According to MS-B86bl, ReNi7 [P-6m2] has a calculated band gap of 0.00 eV.
At the EAM (force field) level, Pd3Au [Cmmm] shows a B_0 of 182 GPa.
At the r2SCAN level, YBiO4 [I41/amd] (-2.4% (001) biaxial strain) shows a unit-cell edge length a of 7.137 angstrom, a unit cell dimension c of 7.110 angstrom, a density ρ of 6.638 g/cm3, a mean nearest-neighbor separation of 2.031 angstrom, a min. O–1NN distance of 1.989 angstrom and a largest O–ligand distance in the first coordination shell of 1.989 angstrom.
According to r2SCAN, Mo3Co3Ni2 [Pmm2] has a net spin moment of 0.63 μ_B/atom.
According to mTASK, Cd6S2SeTe3 [P3m1] (ε_[0001] = +1%, uniaxial) has a calculated band gap of 1.54 eV.
According to B3LYP, YAlCl6 [C2] has a calculated minimum direct band gap of 6.312 eV.
According to PBEsol, NaAg6Sn2 [P4/mmm] has a calculated band gap of 0.00 eV.
According to MACE-MPA-0 (machine-learned potential), Pd2CuIn [P4/mmm] has a C44 of 75.01 GPa, a Poisson's ratio ν_H in the Hill approximation of 0.324, a longitudinal wave velocity of the polycrystalline aggregate of 4.377 km s⁻¹, a polycrystalline transverse sound velocity of 2.234 km s⁻¹ and a Debye temperature Θ_D from the average sound velocity of 297.2 K.
At the HISS level, Ag2F3 [R-3c] (started as R-3) (remark: doubtful: the run may have ended in a false, metastable or unconverged electronic or spin state) shows a calculated band gap of 0.00 eV.
At the vdW-DF2 level, TiMo2TaTe8 [Pmm2] shows a density of states within about 0.4 eV of the Fermi energy of 0.656 states/eV per atom.
According to r2SCAN+SOC, HfZr3Pt4Pd8 [I4/mmm] (remark: doubtful: it includes the strain energy of another functional's geometry) has an E_f of -0.94 eV atom⁻¹.
According to r2SCAN+rVV10, Ge3Bi2Te6 [R-3m] (+1.8% [1-100]/[0001] shear strain) has an average electron effective mass of 0.12 m_0.
According to BEEF-vdW, B-Ta2O5 [C2/c] (+2% biaxial strain in the (100) plane, other dimensions held) has a directionally averaged hole effective mass (harmonic mean) of 4.330 m_0.
According to HSE06, Cs2YScSe4 [P-3m1] has a calculated minimum direct band gap of 3.236 eV.
At the PET-OMat-S (machine-learned potential) level, Co2CuAl [P4/mmm] shows a C44 of 115.7 GPa, a Poisson's ratio ν_H in the Hill approximation of 0.317, a longitudinal wave velocity of the polycrystalline aggregate of 5.760 km s⁻¹, a polycrystalline transverse sound velocity of 2.980 km s⁻¹ and a Debye temperature Θ_D from the average sound velocity of 439.0 K.
At the PET-OMat-S (machine-learned potential) level, U2Rh2Sn [P4/mbm] (+1.5% (001) biaxial strain) shows an E_strain of 3.172 meV per atom and a mean in-plane stress σ_∥ (positive = tensile) of 1.722 GPa.
According to PBEsol, Hf2TiSiO8 [Cmm2] ((001) plane strained biaxially by -3%, remaining dimensions unchanged) (remark: doubtful) has an E_strain of 34.17 meV per atom.
At the rev-vdW-DF2 level, LiGaSe2 [P4/nmm] (Pccm order with 0% unlike pairs) shows an E_f of -0.53 eV atom⁻¹.
At the PET-OMat-S (machine-learned potential) level, Na3InCl6 [R3] shows a B_0 of 21 GPa.
According to HSE06+D3(BJ), C10H2I2O2S2 [P21/c] (at p = 4.5 GPa) has a calculated band gap of 0.95 eV.
At the PBEsol level, HfSiO4 (hafnium silicate) [F-43m] (ε_[110] = -1.2%, uniaxial) shows a static dielectric constant of 3.9. As measured, unstrained HfSiO4 (I41/amd) has a static permittivity of 9.71 (powder, LCR meter at 1 MHz).
According to LDA, SbS [P-3m1] (-0.5% (0001) biaxial strain) has an average volume per atom of 23.8 Å³/atom.
At the HSE06 level, ZnSiP2 [Pna21] (+0.75% uniaxial strain along [100]) shows a unit-cell edge length a of 6.515 angstrom, a unit cell dimension b of 7.579 angstrom, a unit cell dimension c of 6.202 angstrom, a density ρ of 3.371 g/cm3, a mean nearest-neighbor separation of 2.275 angstrom and a min. Si–1NN distance of 2.235 angstrom. Experimentally, unstrained ZnSiP2 (I-42d) has a density of 3.39 g/cm³ (X-ray).
At the PBEsol level, K2VBr6 [Fm-3m] (antiferromagnetic order between adjacent (111) planes) shows a density of states within about 0.4 eV of the Fermi energy of 0.460 states/eV per atom, a largest atomic spin magnetic moment of 1.044 Bohr magnetons and an energy difference E − E_FM (reference initialized as FM) of 26.24 meV per V atom.
At the PBEsol level, PuGe2 [C2/c] (ε_[001] = +1.5%, uniaxial) shows a calculated band gap of 0.00 eV.
At the PBEsol level, YScInN3 [Imm2] (+1.5% uniaxial strain along [001], other dimensions held) shows a mean nearest-neighbor separation of 2.297 angstrom, a min. Sc–1NN distance of 2.256 angstrom and a largest Sc–ligand distance in the first coordination shell of 2.347 angstrom.
At the HSE06 level, ZnAl4As4S [R3m] shows a density ρ of 3.755 g/cm3, a mean nearest-neighbor separation of 2.405 angstrom, a unit-cell edge length a of 3.989 angstrom, a unit cell dimension c of 48.62 angstrom and an average Al-site bond length (4 nearest neighbors) of 2.438 angstrom.
According to rVV10, AuScBrI3 [P1] has a directionally averaged hole effective mass (harmonic mean) of 0.979 m_0.
At the PBEsol level, TaVO5 [Pmc21] (in the TaNbO5 lattice) shows a calculated band gap of 1.33 eV.
At the r2SCAN level, ilmenite-type ZnTiO3 [R-3] (-1% uniaxial strain along [0001]) shows an E_strain of 0.858 meV per atom and an applied uniaxial stress (σ > 0 for tension) of -2.147 GPa.
At the TPSSh level, ordered Al0.25Ga0.75N [Amm2] shows a calculated band gap of 3.06 eV. Measurements on Al0.25Ga0.75N (alloy, amorphous) find an optical gap of 4.1 eV (film, from transmission cutoff near 300 nm, UV-visible transmission).
According to EV93, AgCdSbS4 [C2] (ordered, space group I-4) has a calculated band gap of 1.56 eV.